With r²SCAN, we obtain for YNiGe3 (space group Cmmm, orthorhombic) a cohesive energy per atom of 4.68 eV atom⁻¹.
With GGA-PBE, we obtain for fluorite-type LuH2 (space group Fm-3m, cubic) a lattice parameter a of 5.019 angstrom. Experiment gives it a = 5.033 Å (cubic fluorite-type, powder).